## ordered CdS0.25Te0.75 (space group Amm2)
hybrid DFT (HSE06) results
heat of formation: -0.6 eV atom⁻¹

## RbCdAsF6 (space group P312)
DFT (r2SCAN) results
remark: doubtful
electron effective mass m*: 3.31 mₑ

## calcium metavanadate (CaV2O6) (space group C2/m)
hybrid DFT (HSE06) results
computed direct band gap: 4.484 eV

## ordered Sn0.5Ge0.5Se0.5Te0.5 (space group R3m), +3% biaxial strain in the (0001) plane
BEEF-vdW results
average volume per atom: 31 Å³/atom

## La6As2SbBiP2 (space group C2/m)
DFT-PBEsol results
heat of formation: -1.4 eV atom⁻¹

## Pd2AuZn3 (space group P4/mmm)
hybrid DFT (HSE06) results
average volume per atom: 15 Å³/atom

## B1 zinc oxide, +1.5% biaxial strain in the (110) plane
DFT-PBEsol results
computed E_gap: 0.8 eV
lab value: unstrained ZnO (wurtzite, P63mc): band gap 3.35 eV (300 K, direct)

## InAl7As5Bi3 (space group R3m)
PET-OMat-S+D3(BJ) (machine-learned potential) results
remark: without LO-TO splitting
highest Γ-point phonon frequency: 360 1/cm

## cadmium cyanamide (CdCN2) (space group R-3m), +3.6% shear strain between [11-20] and [1-100]
AK13 results
average ε∞: 3.888
directionally averaged long-wavelength refractive index: 1.972

## KLi2As (space group R-3m)
DFT (r2SCAN) results
heat of formation: -0.7 eV atom⁻¹

## Hf4P (space group Pm-3m)
hybrid DFT (HSE06) results
heat of formation: -0.3 eV atom⁻¹

## CuNiGe3O8 (space group Cm), -2.25% biaxial strain in the (100) plane, other dimensions held
PET-OMat-S (machine-learned potential) results
remark: without LO-TO splitting
highest Γ-point phonon frequency: 731 1/cm

## YInSc2Al2N6 (space group Cm)
DFT-PBEsol results
hole effective mass (harmonic mean over directions): 0.531 mₑ
Voigt–Reuss–Hill shear modulus: 125.0 GPa
Young's modulus E in the Hill approximation: 310.6 GPa
max. Γ phonon freq. (computed cell): 666.2 1/cm
alloy formation enthalpy from the C2/m parent compounds YScAlN3 and InScAlN3: -1.137 meV per atom
Poisson's ratio (Voigt–Reuss–Hill average): 0.242

## TiCoGe (space group P-62m), +3.6% biaxial strain in the (0001) plane
BEEF-vdW results
remark: doubtful: the cells may be in different spin or electronic states, so their differences needn't come from the stated change
DOS near EF (about ±0.2 eV): 0.741 states/eV per atom
spin polarisation near the Fermi level: -7.39 %
largest local magnetic moment (spin contribution): 0.797 Bohr magnetons
⟨σ∥⟩ (tension positive): 3.062 GPa

## ScPtPdIn (space group F-43m)
MACE-MPA-0 (machine-learned potential) results
average volume per atom: 18 Å³/atom

## ordered MgS0.25Te0.75 (space group Cm)
DFT (LDA) results
computed E_gap: 1.9 eV

## CdAsSe3 (space group R-3)
r2SCAN+D3(BJ) results
hole effective mass (harmonic mean over directions): 0.930 mₑ

## CsO3I (space group R3m)
hybrid DFT (HSE06) results
remark: doubtful: two programs disagree under PBEsol
computed direct band gap: 4.562 eV
lab value: band gap 4.2 eV (powder)

## MgCu2SnTe4 (space group P-42m)
MS-PBEl results
DOS near EF (about ±0.2 eV): 0.135 states/eV per atom

## Ga2SeTe2 (space group Imm2), at 8 GPa
DFT-PBEsol results
lowest zone-centre optic mode frequency (negative when imaginary): 50.94 1/cm

## Pb2CdSe2Te (space group P-3m1)
DFT (LDA) results
lowest zone-centre optic mode frequency (negative when imaginary): 47.49 1/cm

## ZrCu2Hg (space group Fm-3m)
hybrid DFT (HSE06) results
computed E_gap: 0.0 eV

## Cr5MoSi2 (space group P-4m2)
hybrid DFT (HSE06) results
computed E_gap: 0.0 eV

## ordered Mg0.75Zn0.25O (space group P-43m)
DD-r2SCANH results
computed direct band gap: 5.958 eV